First-principles data

[PET-OMat-S (machine-learned potential)] W2MnMgO8 [P-1, #2], 2 + 2 superlattice (remark: not the ground state): Hill shear modulus = 62.39 GPa, Young's modulus (Voigt–Reuss–Hill average) = 161.1 GPa, Poisson's ratio ν_H in the Hill approximation = 0.291, polycrystalline longitudinal sound velocity = 5.610 km/s, polycrystalline shear wave velocity = 3.045 km/s, Debye characteristic temperature from elastic data = 444.0 K
[MACE-MPA-0 (machine-learned potential)] PtIrSi2 [Pmc21, #26], 1 + 1 superlattice: Hill shear modulus = 87.43 GPa, Young's modulus (Voigt–Reuss–Hill average) = 230.0 GPa, highest zone-center phonon frequency of the computed cell = 408.8 cm-1, Poisson's ratio ν_H in the Hill approximation = 0.315, polycrystalline longitudinal sound velocity = 5.113 km/s, polycrystalline shear wave velocity = 2.655 km/s
[HSE06] NbAs (niobium arsenide) [I41md, #109]: Hill shear modulus = 98.06 GPa, Young's modulus (Voigt–Reuss–Hill average) = 249.4 GPa, elastic constant C11 = 305.4 GPa, elastic constant C12 = 153.5 GPa, elastic constant C13 = 123.7 GPa, elastic constant C33 = 245.4 GPa
[SevenNet-l3i5 (machine-learned potential)] TaNiPt [Amm2], 1 + 1 superlattice: Hill shear modulus = 40.93 GPa, Young's modulus (Voigt–Reuss–Hill average) = 114.9 GPa, highest zone-center phonon frequency of the computed cell = 221.6 cm-1, Poisson's ratio ν_H in the Hill approximation = 0.403, polycrystalline longitudinal sound velocity = 3.963 km/s, polycrystalline shear wave velocity = 1.595 km/s
[MACE-MPA-0 (machine-learned potential)] Ag2AuPt [R3m, #160]: Hill shear modulus = 36.10 GPa, Young's modulus (Voigt–Reuss–Hill average) = 99.02 GPa, elastic constant C11 = 199.7 GPa, elastic constant C12 = 105.6 GPa, elastic constant C13 = 89.70 GPa, elastic constant C33 = 187.7 GPa
[PET-OMat-S (machine-learned potential)] GaHg3Ba4 [Pmm2, #25]: Hill shear modulus = 6.09 GPa, Young's modulus (Voigt–Reuss–Hill average) = 16.65 GPa, highest zone-center phonon frequency of the computed cell = 99.94 cm-1, Poisson's ratio ν_H in the Hill approximation = 0.366, polycrystalline longitudinal sound velocity = 2.097 km/s, polycrystalline shear wave velocity = 0.965 km/s
[PET-OMAD-S (machine-learned potential)] SrCaAg2AsP [P3m1], 1 + 1 superlattice: Hill shear modulus = 33.76 GPa, Young's modulus (Voigt–Reuss–Hill average) = 85.03 GPa, highest zone-center phonon frequency of the computed cell = 235.4 cm-1, Poisson's ratio ν_H in the Hill approximation = 0.259, polycrystalline longitudinal sound velocity = 4.289 km/s, polycrystalline shear wave velocity = 2.446 km/s
[MACE-MPA-0 (machine-learned potential)] PtMg2Ba [Cmcm, #63]: Hill shear modulus = 23.13 GPa, Young's modulus (Voigt–Reuss–Hill average) = 57.40 GPa, Poisson's ratio ν_H in the Hill approximation = 0.241, polycrystalline longitudinal sound velocity = 3.415 km/s, polycrystalline shear wave velocity = 1.996 km/s, Debye characteristic temperature from elastic data = 219.0 K
[HSE06] ordered CdSe0.5S0.5 [P3m1, #156], 3 + 3 superlattice: Hill shear modulus = 17.13 GPa, Young's modulus (Voigt–Reuss–Hill average) = 46.57 GPa, Poisson's ratio ν_H in the Hill approximation = 0.359, polycrystalline longitudinal sound velocity = 3.904 km/s, polycrystalline shear wave velocity = 1.829 km/s, Debye characteristic temperature from elastic data = 203.8 K
[PET-MAD-S 1.6 (machine-learned potential)] ordered AlAs0.5P0.5 [P-6m2, #187], 3 + 3 superlattice: Hill shear modulus = 35.68 GPa, Young's modulus (Voigt–Reuss–Hill average) = 95.23 GPa, Poisson's ratio ν_H in the Hill approximation = 0.335, polycrystalline longitudinal sound velocity = 6.082 km/s, polycrystalline shear wave velocity = 3.032 km/s, Debye characteristic temperature from elastic data = 393.1 K
[PET-MAD-S 1.6 (machine-learned potential)] AgKCsF5 [Pmmm, #47], 1 + 1 superlattice: Hill shear modulus = 6.33 GPa, Young's modulus (Voigt–Reuss–Hill average) = 17.36 GPa, highest zone-center phonon frequency of the computed cell = 518.2 cm-1, Poisson's ratio ν_H in the Hill approximation = 0.371, polycrystalline longitudinal sound velocity = 2.808 km/s, polycrystalline shear wave velocity = 1.273 km/s
[PET-MAD-S 1.6 (machine-learned potential)] BSiGeAs [I212121], 1 + 1 superlattice: Hill shear modulus = 68.49 GPa, Young's modulus (Voigt–Reuss–Hill average) = 166.8 GPa, highest zone-center phonon frequency of the computed cell = 691.0 cm-1, Poisson's ratio ν_H in the Hill approximation = 0.218, Vickers hardness H_V from an empirical formula = 10.34 GPa, polycrystalline longitudinal sound velocity = 6.463 km/s
[PET-OMat-S (machine-learned potential)] In2Mg4Rh3Pt3 [Pmma, #51], 2 + 2 superlattice: Hill shear modulus = 53.09 GPa, Young's modulus (Voigt–Reuss–Hill average) = 139.5 GPa, Poisson's ratio ν_H in the Hill approximation = 0.314, polycrystalline longitudinal sound velocity = 4.335 km/s, polycrystalline shear wave velocity = 2.256 km/s, Debye characteristic temperature from elastic data = 297.1 K
[r²SCAN] ordered Si0.5Sn0.25Ge0.25 [P-4m2, #115], 3 + 3 superlattice: Hill shear modulus = 50.67 GPa, Young's modulus (Voigt–Reuss–Hill average) = 123.4 GPa, Poisson's ratio ν_H in the Hill approximation = 0.217, Vickers hardness H_V from an empirical formula = 7.652 GPa, polycrystalline longitudinal sound velocity = 5.744 km/s, polycrystalline shear wave velocity = 3.451 km/s
[PBEsol] NiPt2Pd2Fe3 [I4mm, #107], 1 + 1 superlattice: Hill shear modulus = 97.98 GPa, Young's modulus (Voigt–Reuss–Hill average) = 255.4 GPa, Poisson's ratio ν_H in the Hill approximation = 0.303, polycrystalline longitudinal sound velocity = 5.159 km/s, polycrystalline shear wave velocity = 2.740 km/s, Debye characteristic temperature from elastic data = 385.8 K
[MACE-MPA-0 (machine-learned potential)] Ga4PN2Sb [I-4, #82]: Hill shear modulus = 31.02 GPa, Young's modulus (Voigt–Reuss–Hill average) = 80.33 GPa, elastic constant C11 = 96.33 GPa, elastic constant C12 = 51.00 GPa, elastic constant C13 = 52.11 GPa, elastic constant C33 = 84.56 GPa
[PET-MAD-S 1.6 (machine-learned potential)] AgAu6In [P-6m2]: Hill shear modulus = 22.13 GPa, Young's modulus (Voigt–Reuss–Hill average) = 62.05 GPa, elastic constant C11 = 139.8 GPa, elastic constant C12 = 95.75 GPa, elastic constant C13 = 86.27 GPa, elastic constant C33 = 135.5 GPa
[optB86b-vdW] wurtzite magnesium oxide [P63mc, #186]: Hill shear modulus = 44.34 GPa, Young's modulus (Voigt–Reuss–Hill average) = 117.9 GPa, elastic constant C11 = 195.2 GPa, elastic constant C12 = 101.3 GPa, elastic constant C13 = 95.73 GPa, elastic constant C33 = 114.3 GPa; vs measured: MgO (Fm-3m): shear modulus = 129 GPa, Young's modulus = 294.7 GPa (ceramic, 298 K, density 3.506 g/cm3)
[SevenNet-l3i5 (machine-learned potential)] TaNbV2Cr2 [P-4m2], 2 + 2 superlattice: Hill shear modulus = 47.44 GPa, Young's modulus (Voigt–Reuss–Hill average) = 132.6 GPa, Poisson's ratio ν_H in the Hill approximation = 0.397, polycrystalline longitudinal sound velocity = 5.521 km/s, polycrystalline shear wave velocity = 2.282 km/s, Debye characteristic temperature from elastic data = 314.8 K
[MACE-MPA-0 (machine-learned potential)] In2Ag3Cu3 [R-3m, #166], 1 + 1 superlattice: Hill shear modulus = 25.99 GPa, Young's modulus (Voigt–Reuss–Hill average) = 70.96 GPa, Poisson's ratio ν_H in the Hill approximation = 0.365, polycrystalline longitudinal sound velocity = 3.647 km/s, polycrystalline shear wave velocity = 1.682 km/s, Debye characteristic temperature from elastic data = 220.2 K
[EAM (force field)] PtCoMo2 [I4/mmm, #139]: Hill shear modulus = 40.75 GPa, Young's modulus (Voigt–Reuss–Hill average) = 113.0 GPa, elastic constant C11 = 177.9 GPa, elastic constant C12 = 158.4 GPa, elastic constant C13 = 158.4 GPa, elastic constant C33 = 199.1 GPa
[GAM] rock-salt PbSe [Fm-3m]: Hill shear modulus = 23.80 GPa, Young's modulus (Voigt–Reuss–Hill average) = 59.16 GPa, elastic constant C11 = 86.63 GPa, elastic constant C12 = 14.21 GPa, elastic constant C44 = 17.86 GPa, Poisson's ratio ν_H in the Hill approximation = 0.243; vs measured: shear modulus = 25.3 GPa (300 K, ultrasonic pulse-echo), Young's modulus = 64.8 GPa, C11 = 123.7 GPa (300 K), C12 = 19.3 GPa (rock salt, 298 K), C44 = 15.91 GPa (298 K), Poisson's ratio = 0.28
[PET-OMat-S (machine-learned potential)] Bi2Eu2Sr [P-3m1, #164]: Hill shear modulus = 13.58 GPa, Young's modulus (Voigt–Reuss–Hill average) = 35.24 GPa, elastic constant C11 = 50.38 GPa, elastic constant C12 = 22.42 GPa, elastic constant C13 = 20.79 GPa, elastic constant C33 = 36.15 GPa
[MACE-MPA-0 (machine-learned potential)] AgCuCaSr3Sb2 [Pmm2, #25], 1 + 1 superlattice: Hill shear modulus = 16.56 GPa, Young's modulus (Voigt–Reuss–Hill average) = 42.27 GPa, highest zone-center phonon frequency of the computed cell = 146.4 cm-1, Poisson's ratio ν_H in the Hill approximation = 0.276, polycrystalline longitudinal sound velocity = 3.285 km/s, polycrystalline shear wave velocity = 1.828 km/s
[MACE-MPA-0 (machine-learned potential)] Ni3Ir3Zr2 [Pmmm, #47]: Hill shear modulus = 113.5 GPa, Young's modulus (Voigt–Reuss–Hill average) = 289.7 GPa, highest zone-center phonon frequency of the computed cell = 227.3 cm-1, Poisson's ratio ν_H in the Hill approximation = 0.276, polycrystalline longitudinal sound velocity = 5.277 km/s, polycrystalline shear wave velocity = 2.933 km/s
[MACE-MPA-0 (machine-learned potential)] CoRuIrMgC [Pmmm, #47], 1 + 1 superlattice: Hill shear modulus = 101.5 GPa, Young's modulus (Voigt–Reuss–Hill average) = 262.1 GPa, highest zone-center phonon frequency of the computed cell = 514.2 cm-1, Poisson's ratio ν_H in the Hill approximation = 0.292, polycrystalline longitudinal sound velocity = 5.770 km/s, polycrystalline shear wave velocity = 3.130 km/s
[rev-vdW-DF2] NbS2H [R3m, #160]: Hill shear modulus = 40.89 GPa, Young's modulus (Voigt–Reuss–Hill average) = 101.3 GPa, elastic constant C11 = 243.1 GPa, elastic constant C12 = 75.17 GPa, elastic constant C13 = 13.09 GPa, elastic constant C33 = 56.11 GPa
[PET-MAD-S 1.6 (machine-learned potential)] MoWSiGe3 [Amm2], 1 + 1 superlattice: Hill shear modulus = 142.9 GPa, Young's modulus (Voigt–Reuss–Hill average) = 336.0 GPa, highest zone-center phonon frequency of the computed cell = 330.8 cm-1, Poisson's ratio ν_H in the Hill approximation = 0.175, polycrystalline longitudinal sound velocity = 6.029 km/s, polycrystalline shear wave velocity = 3.784 km/s
[PET-OMat-S (machine-learned potential)] Pt5IrWMo [Amm2, #38], 1 + 1 superlattice: Hill shear modulus = 98.30 GPa, Young's modulus (Voigt–Reuss–Hill average) = 263.2 GPa, highest zone-center phonon frequency of the computed cell = 183.1 cm-1, Poisson's ratio ν_H in the Hill approximation = 0.339, polycrystalline longitudinal sound velocity = 4.548 km/s, polycrystalline shear wave velocity = 2.246 km/s
[PET-OMAD-S (machine-learned potential)] Y3ZrIr2Rh2 [P4mm], 2 + 2 superlattice: Hill shear modulus = 38.24 GPa, Young's modulus (Voigt–Reuss–Hill average) = 104.6 GPa, highest zone-center phonon frequency of the computed cell = 222.3 cm-1, Poisson's ratio ν_H in the Hill approximation = 0.367, polycrystalline longitudinal sound velocity = 4.179 km/s, polycrystalline shear wave velocity = 1.915 km/s
[PET-OMat-S (machine-learned potential)] ZrTiAl6 [I4mm], 1 + 1 superlattice: Hill shear modulus = 75.01 GPa, Young's modulus (Voigt–Reuss–Hill average) = 180.5 GPa, highest zone-center phonon frequency of the computed cell = 341.0 cm-1, Poisson's ratio ν_H in the Hill approximation = 0.203, polycrystalline longitudinal sound velocity = 7.322 km/s, polycrystalline shear wave velocity = 4.468 km/s
[PET-MAD-S 1.6 (machine-learned potential)] V3Ti [P4/nmm, #129]: Hill shear modulus = 23.33 GPa, Young's modulus (Voigt–Reuss–Hill average) = 65.48 GPa, elastic constant C11 = 180.5 GPa, elastic constant C12 = 80.09 GPa, elastic constant C13 = 84.15 GPa, elastic constant C33 = 161.7 GPa